Simulation summary

Q: What does PBEsol give for Se₅TaV (I4mm, #107)?
A: The volume is 36.2 Å³ per atom.

Task: estimate the LDA result for CdGeP2 (R3m) (-1.5% biaxial strain in the (0001) plane).
Answer: volume 21.8 Å³ per atom
Experimentally, unstrained CdGeP2 (I-42d) has a volume of 22.15 Å³/atom (diffraction).

Task: estimate the PBE result for LiO₆YZr₂ (Amm2, #38).
Answer: volume 14.2 Å³ per atom

Q: What does LDA give for MoSSe (P-6m2) (-2.4% uniaxial strain along [1-100])?
A: The volume is 18.0 Å³ per atom.

Task: estimate the vdW-DF result for Al₂IN (P6̄m2, #187).
Answer: volume 22.8 Å³ per atom

Task: estimate the MACE-MPA-0 (machine-learned potential) result for NaNbO3 (R3c).
Answer: volume 12.6 Å³ per atom
Measurements on it find a volume of 11.93 Å³/atom (84 K, diffraction).

Q: What does r²SCAN give for defect chalcopyrite CdGa₂Se₄ (+1.5% (001) biaxial strain)?
A: The volume is 26.4 Å³ per atom.
In experiments on unstrained CdGa2Se4 (I-4), the volume is 25.28 Å³/atom (diffraction).

Q: What does PBEsol give for PbSiSn (C2/m, #12)?
A: The volume is 27.2 Å³ per atom.

Q: What does PBEsol give for ordered Hf₀.₂₅Zr₀.₇₅O₂ (Pmm2, #25) (-1.6% uniaxial deformation along [010])?
A: The volume is 11.0 Å³ per atom.

Task: estimate the MS2 result for L12 Pt₃Sn.
Answer: volume 15.9 Å³ per atom
In experiments on Pt3Sn (Pm-3m), the volume is 16.00 Å³/atom (diffraction).

Task: estimate the PBEsol result for antiperovskite Co₃GaN.
Answer: volume 10.1 Å³ per atom

Q: What does SevenNet-0 (machine-learned potential) give for NNa₂O₆P (Pm, #6)?
A: The volume is 14.6 Å³ per atom.